RbAgC2 (P4/mmm): calculated and measured properties

Highest zone-center phonon (calculated without LO-TO splitting)
- calculated, MACE-MPA-0 (machine-learned potential): 1908 cm⁻¹
- calculated, DFT-PBEsol: 1978 cm⁻¹
- calculated, PBE0: 2053 cm⁻¹
- calculated, AM05: 1974 cm⁻¹
- calculated, DFT (LDA): 1998 cm⁻¹
- calculated, DFT (r2SCAN): 2012 cm⁻¹
- calculated, vdW-DF2: 1960 cm⁻¹
- calculated, hybrid DFT (HSE06): 2050 cm⁻¹
- calculated, r²SCAN+D3(BJ): 2017 cm⁻¹
- calculated, optB86b-vdW: 1969 cm⁻¹
- expt.: 1961 cm⁻¹ (powder, Raman)